DFT results

With DFT-PBE, we obtain for ordered YIn<sub>0.5</sub>Ga<sub>0.5</sub>O<sub>3</sub> [P-6m2, no. 187] a volume of 13.6 Å³ per atom. Calculations on GST124 [R-3m, no. 166] (+2% uniaxial strain along [1-100]) with SevenNet-l3i5 (machine-learned potential) yield a volume of 30.8 Å³ per atom. With DFT-PBE, we obtain for HfSnSi2O8 [P3] a volume of 20.3 Å³ per atom. Calculations on CoPtCu<sub>6</sub> [P-6m2, no. 187] (+0.75% biaxial strain in the (0001) plane) with EAM (force field) yield a volume of 11.8 Å³ per atom. With DFT-PBEsol, we obtain for zirconium monoarsenide [Fm-3m, no. 225] a volume of 19.8 Å³ per atom. When ZrAs (P63/mmc) is measured, the volume is 20.16 Å³/atom (diffraction). Calculations on Cr6GaBi [P-6m2] with DFT-PBE yield a volume of 13.9 Å³ per atom. With DFT-PBE, we obtain for NbMoSi<sub>4</sub> [Cmmm, no. 65] a volume of 14.2 Å³ per atom. With MACE-MPA-0+D3(BJ) (machine-learned potential), we obtain for ordered Ca<sub>0.5</sub>Sr<sub>0.5</sub>TiO<sub>3</sub> [P4mm, no. 99] a volume of 11.8 Å³ per atom. Calculations on NiAs-type MnSe [P63/mmc] with DFT (LDA) yield a volume of 17.3 Å³ per atom. As measured, MnSe (P63mc) has a volume of 24.70 Å³/atom (diffraction). Calculations on SrSnNbTiO<sub>6</sub> [F-43m, no. 216] with DFT-PBE yield a volume of 12.8 Å³ per atom. Calculations on Mg7La [P4/mmm] (-1% biaxial strain in the (001) plane) with DFT-PBEsol yield a volume of 24.4 Å³ per atom. Calculations on ordered Zr<sub>0.8</sub>Ti<sub>0.2</sub>N [R-3m, no. 166] (-0.5% biaxial strain in the (0001) plane) with PET-OMat-S (machine-learned potential) yield a volume of 11.6 Å³ per atom. Calculations on Ga5Al3S8 [P3m1] with PBE+D3(BJ) yield a volume of 21.4 Å³ per atom. Calculations on alpha-titanium nitride bromide (+1.5% biaxial strain in the (001) plane) with PBE+D3(BJ) yield a volume of 18.4 Å³ per atom. Measurements on unstrained TiNBr (Pmmn) find a volume of 18.26 Å³/atom (diffraction). With PET-MAD-S 1.6 (machine-learned potential), we obtain for TiTaNbN3 [C2] a volume of 10.3 Å³ per atom. Calculations on Au<sub>4</sub>GaSb [R3, no. 146] with PET-OMat-S (machine-learned potential) yield a volume of 20.2 Å³ per atom. Calculations on MgZnO2 [Pm] (+2% biaxial strain in the (010) plane) with DFT-PBE yield a volume of 12.6 Å³ per atom. Calculations on PtCu [P3m1, no. 156] (+2.25% biaxial strain in the (0001) plane) with CHGNet 0.3.0 (machine-learned potential) yield a volume of 14.3 Å³ per atom. With WC, we obtain for orthorhombic strontium hydride (-1.2% biaxial strain in the (001) plane) a volume of 14.0 Å³ per atom. As measured, unstrained SrH2 (Pnma) has a volume of 14.93 Å³/atom (293 K, diffraction). With DFT-PBE, we obtain for marcasite iron(II) disulfide (+1% biaxial strain in the (001) plane) a volume of 13.8 Å³ per atom. As measured, unstrained FeS2 (Pnnm) has a volume of 13.61 Å³/atom (diffraction). With DFT-PBE, we obtain for Mn<sub>4</sub>CAs<sub>2</sub> [P-62m, no. 189] a volume of 12.2 Å³ per atom. Calculations on NiVNb<sub>2</sub>O<sub>8</sub> [Cm, no. 8] with PBE+U yield a volume of 11.6 Å³ per atom. Calculations on platinum with optB88-vdW yield a volume of 15.8 Å³ per atom. In experiments on it, the volume is 15.08 Å³/atom (diffraction). Calculations on MoNiSi [F-43m, no. 216] with DFT (r2SCAN) yield a volume of 14.5 Å³ per atom.